Computed values

Within SevenNet-l3i5 (machine-learned potential), AgZnSO₄F (C2/c, #15) (in the NaZnSO₄F lattice) is found to have a lowest optical phonon at the zone centre (negative if imaginary) of 20.45 cm⁻¹. elpasolite-type Cs₂NaAlF₆ was studied in TASK (remark: doubtful: differences from other cells or methods may come from unequal k-meshes, smearings or other settings), where its calculated smallest direct gap equals 10.58 eV. LaMn₂AlGaSi (P4mm, #99) was studied in PBEsol+DMFT, where its calculated band gap equals 0.00 eV. B1 GaN was studied in PET-OMAD-S (machine-learned potential), where its shear modulus (Hill average) equals 154.5 GPa, its Young's modulus (Hill average) equals 383.4 GPa, its energy relative to the wurtzite structure equals 430.0 meV/atom, its Poisson's ratio (Hill average) equals 0.241, its longitudinal speed of sound in a polycrystal equals 7.827 km/s and its transverse speed of sound in a polycrystal equals 4.573 km/s. Experimentally, GaN (P63mc) has a shear modulus of 118 GPa, a Young's modulus of 308 GPa (single crystal) and a transverse speed of sound of 4.44 km/s (from the single-crystal elastic constants). Experimentally, GaN (wurtzite, P63mc) has a Poisson's ratio of 0.23 and a longitudinal speed of sound of 8 km/s. Within HISS, Ca₂Sn₃Zn (P1, #1) is found to have a calculated band gap of 0.00 eV. Within r2SCAN+SOC, CaRhN (P4₂/mmc, #131) is found to have an energy of formation of -0.72 eV/atom. Within rVV10, Sn₂Se₃Te (P-6m2, #187) is found to have an energy of formation of -0.10 eV/atom. CsKPbF₆ (P3m1, #156) ((0001) biaxial strain, ε∥ = -3%, ε⊥ = 0) was studied in PBEsol+D3, where its calculated band gap equals 3.72 eV. Al₅P₃AsSb (R3m, #160) was studied in r2SCAN0, where its calculated band gap equals 1.51 eV. Within MS1, AgGaSiSe₄ (I-4, #82) is found to have a calculated smallest direct gap of 2.191 eV. chalcopyrite CuAlSe₂ was studied in DFT (r2SCAN), where its lowest optical phonon at the zone centre (negative if imaginary) equals 64.50 cm⁻¹, its mean electronic relative permittivity equals 6.956 and its long-wavelength refractive index (mean over directions) equals 2.637. Experimentally, it has an electronic permittivity of 6.3 (chalcopyrite, from refractive index squared) and a refractive index of 2.6 (chalcopyrite). Within DFT (LDA), RhAu₂Zn₃ (P4/mmm, #123) is found to have a density of states within about 0.2 eV of the Fermi level of 0.264 states/eV per atom. TiNbAlC (P-3m1, #164) was studied in optB88-vdW, where its energy of formation equals -0.68 eV/atom. Sr₃CaN₂F₂ (R-3m, #166) was studied in DFT-PBEsol, where its energy of formation equals -1.96 eV/atom. Cs₂SeF₂Br₄ (I4/mmm, #139) was studied in DFT-PBEsol, where its volume equals 31.7 Å³/atom. Within DFT (r2SCAN), VCr3B8 (P6/mmm) is found to have a density of states within about 0.4 eV of the Fermi level of 0.325 states/eV per atom, a spin polarisation near the Fermi level of 16.82 %, a highest zone-centre vibration of the computed cell of 919.1 cm⁻¹, a largest spin moment on one atom of 2.057 μB and an energy of mixing from VB2 and CrB2 in the P6/mmm structure of -4.470 meV/atom. Within HSE06+D3, CuC2N3 (Cmcm) (+2% biaxial strain in the (010) plane) is found to have a longest distance from Cu to its first shell of neighbours of 1.811 Å and a strain normal to the (010) plane of -1.783 %. MgZrF₆ (R-3, #148) was studied in PET-MAD-S 1.6 (machine-learned potential), where its lowest optical phonon at the zone centre (negative if imaginary) equals 79.12 cm⁻¹. Within rSCAN, HgSb₂Te₂Cl₂ (C2/m, #12) is found to have a calculated band gap of 0.76 eV. Within DFT (r2SCAN), GeS₂ (Fdd2, #43) (+0.8% axial strain in the [010] direction) (remark: without LO-TO splitting) is found to have a top optical phonon of 433 cm-1. Sr₂GaNbO₆ (I4/m, #87) was studied in DFT (LDA), where its calculated band gap equals 3.60 eV. In the lab, it shows a band gap of 3.8 eV (powder, diffuse reflectance). BaPt₃P (P4mm, #99) was studied in hybrid DFT (HSE06) (remark: doubtful: it relaxed to a cell whose proportions differ from the given one's by over 8%), where its density of states within about 0.2 eV of the Fermi level equals 0.379 states/eV per atom, its elastic constant C11 equals 152.8 GPa, its elastic constant C12 equals 67.34 GPa, its elastic constant C13 equals 132.3 GPa, its elastic constant C33 equals 174.8 GPa and its elastic constant C44 equals 53.54 GPa. Li₃YSc₂S₃Te₃ (P31m, #157) ((10-10) in-plane biaxial strain of +0.8%) was studied in DFT-PBEsol, where its lowest optical phonon at the zone centre (negative if imaginary) equals 59.75 cm⁻¹. Mg₂MnRuAl₂ (Cmmm, #65) was studied in hybrid DFT (HSE06) (remark: doubtful), where its highest zone-centre vibration of the computed cell equals 384.3 cm⁻¹ and its energy of mixing from MgRuAl and MgMnAl in the Pmmm structure equals -24.11 meV/atom. Ga₅PAs₃Sb (R3m, #160) was studied in GFN1-xTB (tight binding) (remark: without LO-TO splitting), where its top optical phonon equals 313 cm-1. LaTiN₂ (P4/mmm, #123) (in the LaMoN₂ lattice) was studied in hybrid DFT (HSE06), where its calculated band gap equals 0.00 eV. Within DFT (r2SCAN), ZrCo₂P₂ (P-3m1, #164) is found to have a lattice constant a of 3.644 Å, a lattice constant c of 6.049 Å, a density of 6.471 g/cm³, a mean distance to the nearest neighbour of 2.274 Å, a shortest distance from Co to its first shell of neighbours of 2.172 Å and a longest distance from Co to its first shell of neighbours of 2.189 Å. Within DFT (r2SCAN), Sn₂CGe (P6₃mc, #186) ((10-10) in-plane biaxial strain of -2.4%) is found to have a lattice constant c of 12.90 Å, a density of 6.262 g/cm³, a mean distance to the nearest neighbour of 2.302 Å, a shortest distance from Ge to its first shell of neighbours of 2.510 Å, a longest distance from Ge to its first shell of neighbours of 2.579 Å and a strain normal to the (10-10) plane of 1.791 %. Within DFT-PBEsol, Au4SnSiBi4 (Pm) (+1.5% biaxial strain in the (001) plane, other dimensions held) is found to have a density of states within about 0.2 eV of the Fermi level of 0.475 states/eV per atom, an energy relative to the unstrained cell of 4.582 meV/atom and a mean in-plane stress, positive in tension of 1.858 GPa. Within DFT-PBEsol, YMgPd₆ (P4/mmm, #123) is found to have a lowest optical phonon at the zone centre (negative if imaginary) of 96.42 cm⁻¹, a resistivity from phonons at 300 K (in the basal plane) of 16.88 μΩ cm, a resistivity from phonons at 300 K (along c) of 16.54 μΩ cm, an electron-phonon coupling constant λ of 0.315 and an electrons' mean free path at 300 K of 8.914 nm. Ta2PtAg3 (R-3m) was studied in hybrid DFT (HSE06), where its energy of formation equals 0.49 eV/atom. Within DFT-PBEsol, Zn₂Si (R-3m, #166) is found to have an energy of formation of 0.21 eV/atom.